DFT results

Formula; Space group; Theory; Result; experiment
RbDy2Cl7; Pnma; r2SCAN+rVV10; volume per atom 27.3 Å³/atom; volume 28.30 Å³/atom (diffraction)
AlSiCN; Pmn21, #31; an optimally tuned hybrid; calculated bandgap 4.52 eV; -